DFT results

Task: estimate the PBEsol result for wurtzite InAs (space group P63mc, hexagonal) (-0.5% biaxial strain in the (0001) plane) (remark: without LO-TO splitting).
Answer: ω_max(Γ) 215 1/cm
As measured, InAs (P63mc) has a highest zone-centre phonon of 217.2 cm⁻¹ (nanostructure, 78 K, Raman scattering).